Simulation summary

Formula  Symmetry  Case  Method  Remark  Calculated bandgap energy [eV]  experimental value
Hg₃Zn₂Te₅  I4̄m2, no. 119  (100) facet, 8.9 Å film  HISS  -  1.83  -
SrCaAl4Po8  P422  -  RS-DDH  -  1.31  -
MgTe  R3̄m, no. 166  sheet, 1 layer  TASK  -  4.62  bulk MgTe (phase not stated): band gap = 3.6 eV
ScHfN₂  P4/mmm, no. 123  (110) facet, 9.0 Å film  HSE06  -  0.00  -
BaMg₂Au  Cmcm, no. 63  (001) facet, 4.2 Å film  PBEsol  -  0.00  -
Hf₃IrAl₃Si₂  P6̄2m, no. 189  (101̄0) facet, 22.7 Å film  r2SCAN+D3(BJ)  -  0.00  -
In2Al2NAs3  P-4m2  -  PBEsol  -  0.00  -
CdO  I4/m, no. 87  -  HSE06  -  1.59  CdO (Fm-3m): optical gap = 2.3 eV (direct)
PtSSe  Cm, no. 8  sheet, 2 layers  rVV10  -  0.60  -
Ca₂Ni₂Zn  Immm, no. 71  (100) facet, 4.1 Å film  PBEsol+DMFT  -  0.00  -
SnGeSb4Te8  Pm  sheet, 1 layer  HSE06+D3(BJ)  -  0.44  -
FeZn₂Al₃Ga₃  P6̄2m, no. 189  -  MS-B86bl  -  0.00  -
MgZnTe₂  I4̄2d, no. 122  -  HSE06  -  2.70  -
tetragonal scheelite LuNbO₄  -  (001) facet, 5.4 Å film  HISS  -  6.74  -
Mg₂Pd  I4/mcm, no. 140  (101) facet, 6.3 Å film  MS-PBEl  -  0.00  -
RbK4F5  C2/m  (110) surface, 10.8 Å film  LDA  -  4.23  -
Mo₂As₂P  Cm, no. 8  -  HISS  -  0.00  -
Bi2Te3  R3m  sheet, 3 layers  r2SCAN+D3(BJ)  -  0.74  Bi2Te3 (rhombohedral tetradymite, R-3m): band gap = 0.14 eV (film, 10 layers, 300 K, ARPES)
Co₂AgCu  R3̄m, no. 166  (112̄0) facet, 6.5 Å film  HSE06  -  0.00  -
CoAl3  P63/mmc  (0001) surface, 3.7 Å film  r2SCAN  -  0.00  -
Ru₂Pt₂CuAgAl₁₂  I4mm, no. 107  -  BEEF-vdW  -  0.00  -
Zr₂TiVN₄  R3m, no. 160  (112̄0) facet, 7.7 Å film  optPBE-vdW  -  0.00  -
14H-PbI₂  P3m1, no. 156  sheet, 3 layers  LDA  -  2.22  PbI2 (R-3m): band gap = 2.8 eV (film, 2 layers, scanning tunnelling spectroscopy)
KCaSbI₆  P312, no. 149  (112̄0) facet, 3.9 Å film  AM05  -  1.86  -
Np₂Se₅  P4₂/nmc, no. 137  (001) facet, 5.2 Å film  PBEsol  -  0.00  -
Mg2LaAu4Zn  R-3m  (10-10) surface, 6.5 Å film  HSE06  -  0.00  -
TiPd₄  I4/m, no. 87  (110) facet, 13.1 Å film  HSE06  -  0.00  -
Hf₂Sn₃Se₁₀  C2/m, no. 12  sheet, 1 layer  HSE03  doubtful  0.26  -
MnIr2Ni6  P-1  (001) surface, 16.2 Å film  PBEsol  not the ground state  0.00  -
Sr₂In₂O₅  C2/m, no. 12  (100) facet, 14.4 Å film  HSEsol  -  2.60  -
Hf₆FeNi  I4/mmm, no. 139  (100) facet, 6.7 Å film  HSE06  -  0.00  -
V₃Ru₂  P4/mmm, no. 123  (110) facet, 6.3 Å film  HSE06  -  0.00  -